Computed values

According to PBE, Zn3InGaO6 (space group R3m) (at 5 GPa) has a unit cell dimension a of 3.296 angstrom, a c-axis lattice parameter of 41.51 angstrom, a mass density of 6.078 g/cc, an average nearest-neighbor distance of 1.977 angstrom, a shortest Ga–neighbor distance in the first coordination shell of 1.903 angstrom and a longest center-to-vertex distance in the Ga coordination polyhedron of 1.986 angstrom. At the PBEsol level, intermetallic WMo (space group Cmmm) (uniaxial strain ε = +0.5% along [001]) (remark: without LO-TO splitting) shows a highest Γ-point phonon frequency of 249 cm⁻¹. At the SCAN level, VNbC$_{2}$ (vanadium niobium carbide) (space group P-6m2) shows a calculated band gap E$_{g}$ of 0.00 eV. At the PBEsol level, SiGe (space group P3m1) ((10-10) biaxial strain, ε = +1%) (remark: without LO-TO splitting) shows a highest Γ-point phonon frequency of 471 cm⁻¹. When Si0.5Ge0.5 (diamond-type random alloy, Fd-3m) is measured, the highest zone-centre phonon is 490 cm⁻¹ (film, 300 K, Raman scattering). At the r2SCAN level, Na2Sb4O11 (space group R-3c) (+2% biaxial strain in the (10-10) plane) shows a V/N of 12.0 Å³ per atom. According to PBEsol, MgHgZnTe$_{3}$ (magnesium mercury zinc telluride) (space group Imm2) (uniaxial strain ∥ [010]: +2%, transverse dimensions constant) has a m$_{e}$* of 0.07 m_e. According to revPBE, intermetallic PtAl$_{2}$ (space group P4/mmm) has a C$_{33}$ of 165.7 GPa and a C$_{44}$ of 54.35 GPa. At the PBEsol level, α-quartz SiO$_{2}$ (uniaxial strain ε = +1.5% along [0001]) shows a static dielectric constant ε$_{0}$ of 4.6. When unstrained SiO2 (hexagonal, P3121) is measured, the static permittivity is 4.5 (at 1 MHz).